Computed values

With r2SCAN meta-GGA, we obtain for Hf3Te2Se (space group R32) an atomic volume of 22.1 A^3/atom.
With PET-OMat-S (machine-learned potential), we obtain for Ag2PtI3Br (space group Amm2) an atomic volume of 32.8 A^3/atom.
Calculations on AgMnTiS4 (silver manganese titanium sulfide) (space group Imma) (under biaxial strain of +1.5% in the (001) plane) with MACE-MPA-0 (machine-learned potential) yield an atomic volume of 19.9 A^3/atom.
Calculations on C2H6Cd (space group P21/c) (under 0.5 GPa pressure) with r2SCAN+D3(BJ)-ATM yield an atomic volume of 9.7 A^3/atom. Experimentally, C2H6Cd (P21/c) at ambient pressure has a volume of 11.16 Å³/atom (150 K, diffraction).
Calculations on Zn4As (zinc arsenide) (space group Pm-3m) with DFT (PBEsol) yield an atomic volume of 22.3 A^3/atom.
Calculations on KNaSrCaI6 (space group R3) with MACE-MPA-0 (machine-learned potential) yield an atomic volume of 45.2 A^3/atom.
Calculations on the Pt-Cu compound PtCu3 (space group Pm-3m) (under biaxial strain of +1% in the (110) plane) with HSE06 hybrid DFT yield an atomic volume of 13.0 A^3/atom.
With DFT-LDA, we obtain for Ga5Al3Te3Se5 (space group P3m1) an atomic volume of 25.6 A^3/atom.
With DFT (PBEsol), we obtain for CdHg2Zn2Te5 (space group R3m) an atomic volume of 31.8 A^3/atom.
Calculations on RbTiBr3 (rubidium titanium bromide) (space group P63/mmc) (under biaxial strain of -2.4% in the (11-20) plane) with PET-OMat-S (machine-learned potential) yield an atomic volume of 30.7 A^3/atom.
With DFT-LDA, we obtain for the Fe-Pt-Pd-Ni compound Fe4PtPdNi2 (space group Cmmm) (under 2.5 GPa pressure) an atomic volume of 11.6 A^3/atom.
Calculations on AgAuNiBi (space group P3m1) with HSE06 hybrid DFT yield an atomic volume of 19.5 A^3/atom.